Formula	Space group	System	Theory	Remark	Result	lab value
(110) 3C-Ag surface	-	8.6 Å slab	SCC-DFTB (tight binding)	-	γ_surf 1.24 J/m²	Ag (Fm-3m): mean surface energy 1.14 J/m² (crystal-vapor)
Ag2NiSn	Pmn21	(100) surface, 9.1 Å film	PET-OMat-S (machine-learned potential)	-	γ_surf 0.69 J/m²	-
(100) InGaPAs surface	Pmn2₁	6.2 Å slab	LDA	doubtful: it includes the strain energy of another functional's geometry	γ_surf 0.81 J/m²	-
Mg2HgZnO4	P4/mmm	neutral Mg vacancy, 32-atom cell, from the pure elements	GGA-PBEsol	-	ΔE_f 3.83 eV	-
B2 CoAl	Pm-3m	(110) surface, 7.9 Å film	r²SCAN	doubtful: it includes the strain energy of another functional's geometry	γ_surf 2.46 J/m²	-
orthorhombic Sb₂Se₃	Pnma	sheet, number of layers: 1	PET-OMat-S+D3(BJ) (machine-learned potential)	-	E_f -0.14 eV/atom	-
marcasite-type RuSb₂	Pnnm	iridium at the ruthenium position (IrRu), doped at 1 in 8, biaxially strained by -2.4% in the (001) plane	GGA-PBE	-	lattice parameter a 5.874 Å; unit-cell edge length b 6.581 Å; c 3.300 Å; average bond length at the dopant site (6 nearest neighbors) 2.650 Å; relative change in volume per atom 0.830 %	-
H₂CoO₂	C2/m	neutral hydrogen vacancy (VH), 30-atom simulation cell	HSEsol	-	theoretical maximum gap around the Fermi energy 2.946 eV; theoretical occupied-unoccupied gap 2.946 eV; net spin magnetization integrated over the cell 3 μ_B; highest spin moment of any atom 2.650 μ_B	-
(100) tetragonal SrTiO₃ surface	I4/mcm	5.6 Å slab	GGA-PBE	-	ionization potential 5.45 eV	SrTiO3 (cubic perovskite, Pm-3m): ionisation energy 7.5 eV ((001) face, photoelectron spectroscopy)
(010) Ge₂BiSbTe₅ surface	Cm	6.1 Å slab	GGA-PBEsol	-	electron affinity (EA) 3.79 eV	-
(100) SrRu₂As₂ surface	I4/mmm	4.2 Å slab	r²SCAN	-	γ_surf 1.39 J/m²	-
Sb₄AsPS₄	Cm	-	PET-MAD-S 1.6 (machine-learned potential)	-	E_f -0.21 eV/atom	-
(112̄0) NbMoN₂ surface	P6₃/mmc	7.3 Å slab	GGA-PBE	-	avg. NN distance r_NN 2.107 Å; vertical distance between the film's topmost and bottommost nuclei 5.751 Å; separation of the closest pair of atoms 2.061 Å	-
B3 AlSb	-	-	GGA-PBE	-	v_L (polycrystal) 4.679 km/s; shear sound speed (polycrystalline) 2.703 km/s; Debye temperature from elastic constants 286.5 K	longitudinal speed of sound 4.91 km/s, transverse speed of sound 2.84 km/s, Debye temperature 292 K (zincblende, 300 K)
PbSi₄C₅	I4̄	neutral carbon vacancy (VC) (4-fold site), 30 atoms per supercell, pure elements as reference	GGA-PBEsol	-	ΔE_f 4.60 eV	-
La2MgIn9	P-3m1	neutral Mg-on-In antisite (next to 8 In, 3 La and 1 Mg), 36-atom cell	GGA-PBE	-	electronic density of states near the Fermi level (within about 0.4 eV) 0.521 states/eV per atom	-